Task: estimate the revTPSS result for helvine (Mn4Be3Si3O12S) (remark: in its own antiferromagnetic order).
Answer: magnetization M 0.00 μ_B/atom

Q: What does B3LYP give for andradite (Fe2Ca3Si3O12) (remark: in its own antiferromagnetic order)?
A: The magnetization M is 0.00 μ_B/atom.

Task: estimate the PBEsol result for FeOCl [#59] (remark: in its own antiferromagnetic order).
Answer: magnetization M 0.00 μ_B/atom

Measurements on GaFeCo2 (Fm-3m) find a saturation moment per atom of 1.292 μB.
Task: estimate the revPBE+D3 result for GaFeCo2 [#225].
Answer: magnetization M 1.25 μ_B/atom

Experiment gives InMnCu2 (Fm-3m) a saturation moment per atom of 1 μB.
Q: What does vdW-DF2 give for L21 InMnCu2?
A: The magnetization M is 0.94 μ_B/atom.

Q: What does r2SCAN give for CsCl-type IrLu?
A: The magnetization M is 0.00 μ_B/atom.

Q: What does vdW-DF2 give for Gd5Si3 [#193]?
A: The magnetization M is 4.51 μ_B/atom.

Q: What does AM05 give for Al2CuO4 [#227]?
A: The magnetization M is 0.14 μ_B/atom.

Task: estimate the PBEsol result for β-NiS.
Answer: magnetization M 0.00 μ_B/atom

Task: estimate the PBE0 result for AlB2-type CrB2.
Answer: magnetization M 0.77 μ_B/atom

In experiments on Ni3Fe (Pm-3m), the saturation moment per atom is 1.2 μB (Cu3Au type, 0 K, ordered state).
Q: What does rev-vdW-DF2 give for L12 Ni3Fe [#221]?
A: The magnetization M is 1.19 μ_B/atom.

Experimentally, SnTiCo2 (Fm-3m) has a saturation moment per atom of 0.5275 μB.
Q: What does HSE06+D3 give for Heusler SnTiCo2 [#225]?
A: The magnetization M is 0.50 μ_B/atom.